Crystal	Space group	Case	Theory	Volume [Å³/atom]	expt.
GeS	Cmcm	-	DFT (LDA)	18	GeS (Pnma): volume = 20.48 Å³/atom (diffraction)
GaAl₂N₃	Cm	Cm order with 50% unlike pairs	PET-OMat-S (machine-learned potential)	11	-
cubic BaZrO₃	-	+0.5% uniaxial strain along [111]	RPBE	15	unstrained BaZrO3 (Pm-3m): volume = 14.73 Å³/atom (diffraction)
AuCuNiSn	F4̄3m	-	PET-OMat-S (machine-learned potential)	16	-
MgZnTi₂O₆	R3	+0.5% biaxial strain in the (0001) plane	rigid-ion Morse (force field)	11	-
PtNiSi₂	Pmc2₁	-1.5% uniaxial strain along [001]	PET-OMAD-S (machine-learned potential)	13	-
Pb2NiMoO6	Fm-3m	-	DFT-PBEsol	12	-
HfWO₄	P2₁	-	DFT-r2SCAN	11	-
Mn₄ZnAlO₈	F4̄3m	-	PBE+U	11	-
SnZnO2	Pm	-	r²SCAN+D3(BJ)	15	-
scheelite HfGeO₄	-	-	PET-OMat-S (machine-learned potential)	11	volume = 10.34 Å³/atom (diffraction)
Ba₂TiSnO₆	Fm3̄m	-1.2% biaxial strain in the (001) plane	rigid-ion Morse (force field)	13	-
BaAl4	I4/mmm	at 4 GPa	PET-MAD-S 1.6 (machine-learned potential)	22	-
GeSiO₄	Fmmm	at 16 GPa	DFT-PBEsol	17	-
ScGaAlN3	P3m1	-	DFT-PBE	10	-
CdPbO₂	P4mm	-	rev-vdW-DF2	18	-